DFT results

C12H16CdN2S8 (space group C2/m), +1.6% biaxial strain in the (010) plane
functional: rVV10
calculated electronic band gap: 1.28 eV

Hf2S3Se (space group Pm)
functional: PET-OMAD-S (machine-learned potential)
remark: doubtful: it includes the strain energy of another functional's geometry
ΔE_f: -1.54 eV atom⁻¹

Mg2ScSbO6 (space group R3)
functional: LAK
effective mass of electrons: 0.50 m_0

NiCr2SnO6 (space group R3), +1.5% biaxial strain in the (11-20) plane
functional: HSE06
largest local magnetic moment (spin contribution): 2.913 μ_B

scheelite-type calcium molybdenum oxide (space group I41/a)
functional: r2SCAN
cell volume per atom: 13.0 A^3/atom
experiment: volume 12.99 Å³/atom (298 K, diffraction)

Ni2Se3 (space group R-3m)
functional: rVV10
lowest ω_opt(Γ) (< 0 if imaginary): 56.96 cm^-1

Ta2CoNiSi2 (space group R-3m)
functional: PET-OMat-S (machine-learned potential)
lowest ω_opt(Γ) (< 0 if imaginary): 121.5 cm^-1

InAl5P6 (space group C222)
functional: HSE06@PBE
calculated minimum direct band gap: 2.344 eV

Co2Ni2Cu3 (space group Imm2), at 16 GPa
functional: PBEsol
density of states N(E) averaged over approximately E_F ± 0.2 eV: 1.002 states/eV per atom
spin polarization P close to the Fermi level: -66.20 %
largest local magnetic moment (spin contribution): 1.582 μ_B

Cd2Zn4S5Te (space group P3)
functional: evGW0@r2SCAN
calculated electronic band gap: 2.96 eV

TiMoReSe6 (space group Cm), -2.4% biaxial strain in the (010) plane
functional: r2SCAN+rVV10
cell volume per atom: 20.1 A^3/atom

Co3Al4 (space group I4/mmm)
functional: r2SCAN
density of states N(E) averaged over approximately E_F ± 0.2 eV: 0.268 states/eV per atom
spin polarization P close to the Fermi level: -5.72 %
G_VRH: 95.41 GPa
Hill-averaged Young's modulus: 235.4 GPa
single-crystal elastic constant C11: 215.3 GPa
single-crystal elastic constant C12: 110.8 GPa

Pb3CdSSe3 (space group P4mm), +1% biaxial strain in the (001) plane
functional: PBEsol
cell volume per atom: 26.7 A^3/atom

Mg4Bi2O (space group I4/mmm)
functional: PBEsol
ΔE_f: -0.91 eV atom⁻¹

Pt2Ni3B2 (space group C2/m)
functional: r2SCAN
density of states N(E) averaged over approximately E_F ± 0.2 eV: 0.452 states/eV per atom

HfWSeTe3 (space group Pm)
functional: HSE06
calculated electronic band gap: 0.00 eV

Ag2Bi2ZrO4Se2 (space group I4/mmm)
functional: r2SCAN+rVV10
calculated minimum direct band gap: 1.461 eV

PtAg (space group R-3m), +1% (0001) biaxial strain, out-of-plane dimension fixed
functional: r2SCAN
nearest-neighbor distance averaged over all atoms: 2.825 Å
distance from silver to the closest atom in its first coordination shell: 2.825 Å
maximum first-shell Ag–neighbour separation r_max: 2.921 Å

BaZrN2 (space group R-3m), (10-10)-plane biaxial strain: -0.8%
functional: r2SCAN
strain along the (10-10) plane normal: 0.443 %

In2AlP2As (space group P3m1), (0001)-plane biaxial strain: +1.6%
functional: r2SCANh
calculated electronic band gap: 1.52 eV

YScO4 (space group Cm), +1% (001) biaxial strain, out-of-plane dimension fixed
functional: HSE06+BSE
electron–hole binding energy of the lowest direct excitonic state: 1.105 eV
photon energy of the first optically allowed exciton resonance: 4.294 eV
BSE refractive index at 589 nm: 2.118

SrMg5Bi4 (space group P-3m1)
functional: LDA
remark: doubtful: it includes the strain energy of another functional's geometry
ΔE_f: -0.46 eV atom⁻¹

In5AlSb6 (space group C222)
functional: HSE06
calculated electronic band gap: 0.55 eV

YCoOsGe2 (space group I-4m2)
functional: LAK
remark: doubtful: it includes the strain energy of another functional's geometry
ΔE_f: -0.43 eV atom⁻¹

MgCd2HgSe4 (space group P3m1)
functional: PBEsol
single-crystal elastic constant C33: 78.33 GPa
single-crystal elastic constant C44: 12.25 GPa
isotropic Poisson ratio (VRH): 0.370
polycrystalline P-wave velocity: 3.499 km/s
shear sound speed (polycrystalline): 1.589 km/s
θ_D from elastic constants: 175.8 K

BaVAsO6 (space group P-31c)
functional: MS0
calculated electronic band gap: 1.96 eV

SO2 (sulfurous anhydride) (space group P21), at 1.5 GPa
functional: LDA
calculated electronic band gap: 2.33 eV

Sr4Ga6O12S (space group I-43m)
functional: r2SCAN
ΔE_f: -2.43 eV atom⁻¹

Au4In3Sn3 (space group P2/c)
functional: r2SCAN
cell volume per atom: 24.0 A^3/atom

La3Co2N6 (space group I4/mmm)
functional: PBEsol+SOC
net spin moment: 0.20 μB/atom

LuCuCoP2 (space group I-4m2)
functional: r2SCAN
optical reflectivity at a wavelength of 589 nm: 47.35 %
index of refraction n for 589 nm light: 2.912
extinction coefficient k at 589 nm: 2.611
index of refraction n for 193 nm light: 2.021
extinction coefficient k at 193 nm: 2.011

NbF5 (niobium(V) fluoride) (space group P4/n), at 4.5 GPa
functional: rev-vdW-DF2
remark: doubtful
direction-averaged hole mass m_h (harmonic mean): 5.325 m_0